We ran PBE on CaCu5-type LaCo5 (space group P6/mmm) and found that its volume is 14.5 Å³ per atom. When LaCo5 (P6/mmm) is measured, the volume is 14.96 Å³/atom (diffraction).
We ran r2SCAN+rVV10 on monoclinic Br2 Cu1 O2 Pb2 (space group P21/m, #11) and found that its magnetic moment is 0.00 μB per atom.
We ran r2SCAN on monoclinic Ce1 Fe4 Pd11 (space group C2/m, #12) and found that its density is 10.56 g/cm³, its energy above competing phases is 42 meV/atom, its cohesive energy is 4.52 eV/atom and its states at Fermi level is 0.50 per eV per atom.
When rhombohedral Al1 Mn4 Mo3 (space group R-3m, #166) is calculated with r2SCAN, the formation energy is 0.03 eV per atom.
When manganotapiolite (manganese tantalate) is calculated with PBE, the largest atomic moment is 4.03 μB, the magnetisation is 0.00 T and the lead of parallel spins over the best other order is -16 meV per magnetic atom.
When orthorhombic Ga1 In1 Na3 Tl1 (space group Imm2, #44) is calculated with r2SCAN, the magnetic moment is 0.00 μB per atom.
When Li2CoW2O8 (space group P-1) is calculated with r2SCAN+U, the largest atomic moment is 2.61 μB, the magnetisation is 0.00 T and the lead of parallel spins over the best other order is -3 meV per magnetic atom.
When monoclinic Ag1 F8 Hg1 (space group C2/m, #12) is calculated with PBE, the volume is 17.2 Å³ per atom.
We ran r2SCAN on thortveitite-type manganese pyroarsenate and found that its magnetic moment is 0.00 μB per atom.
When orthorhombic B2 Ca3 N4 (space group Immm, #71) (non-spin-polarized) is calculated with r2SCAN, the volume is 13.6 Å³ per atom.
We ran r2SCAN+rVV10 on ZrTiN2Cl2 (space group P21/m) and found that its magnetic moment is 0.00 μB per atom.
When MgPtGe (space group F-43m) is calculated with r2SCAN, the magnetic moment is 0.00 μB per atom.
We ran r2SCAN on monoclinic Bi2 O5 Tc1 (space group C2/c, #15) and found that its density is 9.06 g/cm³, its energy above competing phases is 11 meV/atom and its cohesive energy is 4.56 eV/atom.
We ran PBE on BaAu2In (space group Cmcm) and found that its density is 9.73 g/cm³, its energy above competing phases is 97 meV/atom, its cohesive energy is 3.12 eV/atom and its states at Fermi level is 0.53 per eV per atom.
When cubic Mn1 Rh2 V1 (space group Fm-3m, #225) (transition: Curie) is calculated with PBE linear response, mean field, the mean-field Curie temperature by linear response is 444 K.
When hexagonal Pt2 Sn1 Y1 (space group P63/mmc, #194) is calculated with r2SCAN, the shear modulus is 54.1 GPa and the Young's modulus is 144 GPa.
We ran r2SCAN+U+rVV10 on orthorhombic Br1 Cl1 Mn1 (space group Pmn21, #31) and found that its largest atomic moment is 4.47 μB, its magnetisation is 0.00 T and its lead of parallel spins over the best other order is -30 meV per magnetic atom.
We ran PBEsol on trigonal lead(II) ferrocyanide (space group P-3, #147) (compare: mixture) and found that its volume in PBEsol is 16.50 Å³ per atom and its formation energy in PBEsol is 0.223 eV per atom.
We ran r2SCAN on LaB2O4Cl (space group P-1) and found that its magnetic moment is 0.00 μB per atom.
We ran r2SCAN on tetragonal Mn1 Se2 V1 (space group P4/mmm, #123) and found that its formation energy is -0.92 eV per atom.
We ran r2SCAN+U on FeSbOF6 (space group C2) and found that its magnetic moment is 0.00 μB per atom.
When tetragonal Mg2 S1 Te1 (space group I-42d, #122) is calculated with r2SCAN+rVV10, the volume is 27.4 Å³ per atom.
When tetragonal Al4 Fe1 Ge2 Y2 (space group I4/mmm, #139) is calculated with r2SCAN, the formation energy is -0.59 eV per atom.
We ran r2SCAN+rVV10 on monoclinic Cs2 Si1 Te3 (space group C2/m, #12) and found that its shear modulus is 5 GPa and its Young's modulus is 13 GPa.
We ran r2SCAN+rVV10 on PtAu2Br6 (space group C2/m) and found that its density is 6.81 g/cm³, its energy above competing phases is 45 meV/atom and its cohesive energy is 2.69 eV/atom.
When monoclinic Co1 Cr4 S8 V1 (space group P2/m, #10) is calculated with r2SCAN, the density is 4.11 g/cm³, the energy above competing phases is 31 meV/atom and the cohesive energy is 4.37 eV/atom.
We ran PBE on tetragonal O6 Sc1 Sr2 Ta1 (space group I4/m, #87) and found that its density is 6.17 g/cm³, its energy above competing phases is -53 meV/atom and its cohesive energy is 6.62 eV/atom.
We ran PBE on trigonal Cl1 Lu4 N1 O4 (space group P-3m1, #164) and found that its formation energy is -2.91 eV per atom.
We ran r2SCAN+U on orthorhombic iron(III) oxide (space group I212121, #24) and found that its gain of a non-collinear order over the lowest collinear one is 0.0 meV per magnetic atom, its gain of a non-collinear order with the crystal held is 0.0 meV per magnetic atom, its gain of a non-coplanar order over the lowest flat or collinear one is 0.0 meV per magnetic atom, its gain of the lowest order found, collinear or not, over the try's own is 0.0 meV per magnetic atom, its net moment per magnetic atom with spins free to turn is 1.25 μB and its magnetisation with spins free to turn is 0.53 T.
When rhombohedral As2 K4 Zn1 (space group R-3m, #166) is calculated with r2SCAN, the volume is 36.4 Å³ per atom. Experimentally, it has a volume of 36.67 Å³/atom (293 K, diffraction).
When tetragonal Co5 Ga3 (space group P4/mmm, #123) (double counting: fixed, kelvin: 300) is calculated with PBEsol+DMFT at 300 K with a fixed double counting, the magnetic ions' share of the states at the poorer edge of the gap by DMFT, taken as 0 if there is no gap or a wide band sets it is 0.0 %.
We ran PBE linear response on CsMnO2 (space group I-42d) (transition: Curie) and found that its Curie-Weiss temperature by linear response is -258 K.